First-principles data

r²SCAN predicts that V2CrMo3Mn6 (I4mm) (at 4.5 GPa) has a V/N of 12 Å³ per atom.

PBEsol gives Ta3Ru (Pm-3n) a V/N of 17 Å³ per atom.

PBEsol predicts that Hf10Ga6N (P-31m, no. 162) has a V/N of 18 Å³ per atom.

EAM (force field) gives Fe7Co2 (P-3m1, no. 164) ((0001)-plane biaxial strain: +1.5%) a V/N of 12 Å³ per atom.

As measured, TiPt (Pm-3m) has a volume of 16.26 Å³/atom (diffraction). MEAM (force field) predicts that B19 TiPt (Pmma, no. 51) has a V/N of 16 Å³ per atom.

r²SCAN predicts that Sc5Bi4Se (I4/mmm, no. 139) has a V/N of 26 Å³ per atom.

EAM (force field) gives Ag2NiAu (P4/mmm) (at 3 GPa) a V/N of 15 Å³ per atom.

PBEsol predicts that BaSrInVO6 (F-43m, no. 216) has a V/N of 13 Å³ per atom.